{"formula": "Zr₂Sn₃Se₁₀", "sg": "C2/m, no. 12", "xc": "DFT (LDA)", "heat of formation [eV atom⁻¹]": -0.8}
{"formula": "Ti₂NiLi₅", "sg": "I4/mmm, no. 139", "case": "constrained to the Ti₂NiZn₅ lattice", "xc": "DFT (LDA)", "DOS near EF (about ±0.2 eV) [states/eV per atom]": 0.960}
{"formula": "Y₂IrPd₃", "sg": "R3̄m, no. 166", "xc": "DFT (PBEsol)", "DOS near EF (about ±0.2 eV) [states/eV per atom]": 0.760}
{"formula": "Fe5Zn4Si", "sg": "P4/mmm", "xc": "PET-OMat-S (machine-learned potential)", "elastic constant C44 [GPa]": 95.85, "VRH Poisson's ratio": 0.323, "vL (polycrystal) [km s⁻¹]": 5.220, "polycrystalline transverse sound velocity [km s⁻¹]": 2.667, "elastic Debye temperature θD [K]": 385.6}
{"formula": "Sr2OsBiO6", "sg": "R-3", "case": "on the lattice of Ba2OsBiO6", "xc": "hybrid DFT (HSE06)", "calculated band gap [eV]": 1.9}
{"formula": "C6H9N5Pd", "sg": "P-1", "case": "at 2 GPa", "xc": "r²SCAN+D3(BJ)", "average volume per atom [Å³/atom]": 9, "measured": "C6H9N5Pd (P-1) at ambient pressure: volume = 10.02 Å³/atom (150 K, diffraction)"}
{"formula": "NaSbS₂", "sg": "C2/m, no. 12", "case": "(001) in-plane biaxial strain of +3%, no out-of-plane cell relaxation", "xc": "PET-OMAD-S (machine-learned potential)", "strain energy per atom [meV per atom]": 11.41, "mean in-plane stress (negative in compression) [GPa]": 2.460}
{"formula": "Ti₂Re₂S₇Te", "sg": "Pm, no. 6", "xc": "HISS", "calculated band gap [eV]": 0.0}
{"formula": "MnCoPtNi", "sg": "Pmmm, no. 47", "xc": "AM05", "remark": "doubtful", "mean magnitude of the group velocity on the Fermi surface [10⁵ m/s]": 2.484}
{"formula": "NbRhNi₂", "sg": "P4/mmm, no. 123", "xc": "PET-OMat-S (machine-learned potential)", "G_Hill [GPa]": 94.15, "Young's modulus (Voigt–Reuss–Hill average) [GPa]": 247.1, "elastic constant C11 [GPa]": 324.7, "elastic constant C12 [GPa]": 182.0, "elastic constant C13 [GPa]": 168.7, "elastic constant C33 [GPa]": 288.5}
{"formula": "FePt₂Ni", "sg": "P4/mmm, no. 123", "xc": "DFT (LDA)", "DOS near EF (about ±0.2 eV) [states/eV per atom]": 0.957, "mean magnitude of the group velocity on the Fermi surface [10⁵ m/s]": 2.988, "spin polarization around the Fermi energy [%]": -55.41, "highest spin moment of any atom [μ_B]": 3.055}
{"formula": "RuCo4Al5", "sg": "P4/mmm", "xc": "DFT (r2SCAN)", "heat of formation [eV atom⁻¹]": -0.6}
{"formula": "tetragonal Cu₂CdGeSe₄", "xc": "DFT (r2SCAN)", "median of the optical transition energies [eV]": 2.966}
{"formula": "CaAg₂SnSe₄", "sg": "I4̄2m, no. 121", "case": "constrained to the CaAg₂SnS₄ lattice", "xc": "mBJ", "conduction-band effective mass [m0]": 0.35}
{"formula": "Hf₄Ni₃Au", "sg": "Pm, no. 6", "xc": "BEEF-vdW", "heat of formation [eV atom⁻¹]": -0.4}
{"formula": "RuMo₃", "sg": "P2₁/m, no. 11", "case": "under 3 GPa pressure", "xc": "DFT (r2SCAN)", "DOS near EF (about ±0.2 eV) [states/eV per atom]": 0.851}
{"formula": "Co₂B", "sg": "I4/mcm, no. 140", "case": "-1% strain applied along the [110] axis", "xc": "DFT (r2SCAN)", "net magnetization [μ_B/atom]": 0.9, "measured": "unstrained Co2B (I4/mcm): saturation moment per atom = 0.507 μB (printed per 3d atom)"}
{"formula": "AgAlGeS₄", "sg": "I4̄, no. 82", "xc": "DFT (r2SCAN)", "length of lattice vector a [angstrom]": 5.726, "c-axis lattice parameter [angstrom]": 9.664, "calculated density [g cm⁻³]": 3.519, "average nearest-neighbor distance [angstrom]": 2.278}
{"formula": "Ti2MnRu3", "sg": "P4/mmm", "xc": "WC", "average volume per atom [Å³/atom]": 14}
{"formula": "NaZnP", "sg": "P6̄m2, no. 187", "xc": "DFT (PBEsol)", "wavenumber of the lowest-lying optical phonon at the Brillouin zone centre (negative if imaginary) [cm^-1]": 115.6}
{"formula": "CdPb₃Se₂Te₂", "sg": "R3m, no. 160", "xc": "DFT (PBEsol)", "average volume per atom [Å³/atom]": 29}
{"formula": "CsAu", "sg": "Pm3̄m, no. 221", "case": "under 2 GPa pressure", "xc": "WC", "calculated lowest direct band-gap energy E_dir [eV]": 1.041}
{"formula": "TiSnSe₂Te₂", "sg": "P2/m, no. 10", "xc": "rVV10", "average volume per atom [Å³/atom]": 28}
{"formula": "TaCo₂", "sg": "Fd3̄m, no. 227", "xc": "PET-OMat-S (machine-learned potential)", "average volume per atom [Å³/atom]": 13, "measured": "volume = 12.59 Å³/atom (diffraction)"}
{"formula": "β-CuCNS", "sg": "R3m, no. 160", "case": "+1.6% strain along the [112̄0] axis, no transverse cell relaxation", "xc": "WC", "conduction-band effective mass [m0]": 0.51}
{"formula": "tetragonal scheelite BiVO₄", "case": "+1.6% (001) biaxial strain", "xc": "hybrid DFT (HSE06)", "conduction-band effective mass [m0]": 1.12}
{"formula": "SnZn3S2Se2", "sg": "Cmm2", "xc": "DFT (PBEsol)", "remark": "doubtful: the gap is so narrow that the bands may be inverted", "conduction-band effective mass [m0]": 0.26}
{"formula": "Sr₂Pd₄As₃Pb", "sg": "P4̄m2, no. 115", "xc": "rVV10", "DOS near EF (about ±0.2 eV) [states/eV per atom]": 0.595}
{"formula": "ZrMo₂Mn", "sg": "F4̄3m, no. 216", "xc": "PET-OMat-S (machine-learned potential)", "remark": "without LO-TO splitting", "highest Γ-point phonon frequency [cm^-1]": 235}
{"formula": "In2ScN3", "sg": "P3m1", "xc": "DFT (LDA)", "hole eff. mass (directional harmonic avg.) [m0]": 0.417}
{"formula": "Pb₅SnSe₄Te₂", "sg": "Pm, no. 6", "xc": "rMS-RPBEl", "DOS near EF (about ±0.4 eV) [states/eV per atom]": 0.244}
{"formula": "Co₆Cu", "sg": "C2/m, no. 12", "xc": "SOGGA11", "net magnetization [μ_B/atom]": 1.4}